Computed values

La2Ir3Al [R-3m]
functional: DFT (r2SCAN)
volume: 19 A^3/atom

Na2HgPb [Cmcm]
functional: r2SCAN+rVV10
volume: 28 A^3/atom

silver subfluoride (Ag<sub>2</sub>F)
functional: DFT (r2SCAN)
volume: 15 A^3/atom
observed: volume = 14.56 Å³/atom (diffraction)

ordered La<sub>3</sub>In<sub>0.5</sub>Ga<sub>0.5</sub> [Pm, #6]
functional: r2SCAN+rVV10
volume: 32 A^3/atom

ZrVSb [P-3m1, #164]
functional: DFT (r2SCAN)
volume: 19 A^3/atom

SbTe<sub>2</sub> [P-3m1, #164]
functional: DFT-PBEsol
volume: 31 A^3/atom

CaCu<sub>2</sub>P<sub>2</sub> [I4/mmm, #139]
functional: DFT (r2SCAN)
volume: 16 A^3/atom

SnBrF [Pnma, #62]
functional: r2SCAN+rVV10
volume: 27 A^3/atom

LiAsTe<sub>2</sub> [Cc, #9]
functional: DFT (r2SCAN)
volume: 28 A^3/atom

LiHg<sub>5</sub> [P-62m, #189]
functional: DFT (r2SCAN)
volume: 23 A^3/atom

LaTeCl [P4/nmm, #129]
functional: r2SCAN+rVV10
volume: 28 A^3/atom

AgMgO<sub>2</sub> [P6<sub>3</sub>/mmc, #194]
functional: DFT (r2SCAN)
volume: 12 A^3/atom

Mg<sub>2</sub>HgZn<sub>3</sub> [P6<sub>3</sub>/mmc, #194]
functional: DFT (r2SCAN)
volume: 17 A^3/atom

Rh3Pd3Pt4H2 [P-4m2]
functional: DFT (r2SCAN)
volume: 13 A^3/atom

NaLuS<sub>2</sub> [R-3m, #166]
functional: hybrid DFT (HSE06)
volume: 22 A^3/atom
observed: volume = 21.69 Å³/atom (300 K, diffraction)

K<sub>6</sub>ZrTi<sub>2</sub>O<sub>9</sub> [Cm, #8]
functional: DFT (r2SCAN)
volume: 17 A^3/atom

Zr2ReTc3 [Cmcm]
functional: DFT (r2SCAN)
volume: 17 A^3/atom

BaSrCaSeO<sub>6</sub> [F-43m, #216]
functional: DFT (r2SCAN)
volume: 13 A^3/atom

Ba<sub>2</sub>LuCuO<sub>4</sub> [P4/mmm, #123]
functional: DFT (r2SCAN)
volume: 18 A^3/atom

TlSnBi [Imm2, #44]
functional: DFT (r2SCAN)
volume: 31 A^3/atom

InF [Pbcm]
functional: DFT (r2SCAN)
volume: 20 A^3/atom

BaMg2GeSi [I4mm]
functional: DFT (r2SCAN)
volume: 24 A^3/atom

Li<sub>2</sub>CaGeO<sub>4</sub> [I-42m, #121]
functional: hybrid DFT (HSE06)
volume: 11 A^3/atom
observed: volume = 10.89 Å³/atom (diffraction)

AgTa4S8 [Pm]
functional: r2SCAN+rVV10
volume: 20 A^3/atom

Sr<sub>2</sub>(CO<sub>3</sub>)F<sub>2</sub> [Cm, #8]
functional: DFT (r2SCAN)
volume: 14 A^3/atom

Si5N7 [P-1]
functional: DFT (r2SCAN)
volume: 10 A^3/atom

Cs<sub>7</sub>AuC<sub>58</sub> [P2/m, #10]
functional: DFT-PBEsol
volume: 14 A^3/atom

CuCl<sub>3</sub> [P-1, #2]
functional: r2SCAN+rVV10
volume: 23 A^3/atom

BaBiN [Pmmn, #59]
functional: r2SCAN+rVV10
volume: 26 A^3/atom

Ac4Rh3 [I-43d]
functional: DFT (r2SCAN)
volume: 29 A^3/atom

Y<sub>2</sub>O<sub>2</sub>S [P6<sub>3</sub>/mmc, #194]
functional: DFT (r2SCAN)
volume: 17 A^3/atom

Li<sub>4</sub>BeP<sub>2</sub> [P-4m2, #115]
functional: hybrid DFT (HSE06)
volume: 13 A^3/atom